Simulation summary

crystal  symmetry  system  experiment  functional  V/N [Å³/atom]
Zr₂CoSi₂  Immm  -  -  DFT-PBEsol  16
In₂Se₃ (indium(III) selenide)  Cm  -  In2Se3 (R-3m): volume 27.85 Å³/atom (diffraction)  rVV10  27
HfTa2  P6/mmm  -  -  PET-OMat-S (machine-learned potential)  20
TeS  P1  -3% biaxial strain in the (001) plane  -  optPBE-vdW  29